DFT results

We ran r2SCAN on Ca2ZnGa3 (space group Cm) and found that its volume is 20.7 Å³ per atom.
We ran r2SCAN on Sr2Zn2As3 (space group C2/m) and found that its volume is 24.0 Å³ per atom. Experimentally, it has a volume of 23.86 Å³/atom (173 K, diffraction).
We ran r2SCAN on Ra4ZrO6 (space group R-3c) and found that its volume is 19.9 Å³ per atom.
When HfVO4 (space group P2/c) is calculated with r²SCANh, the volume is 10.2 Å³ per atom.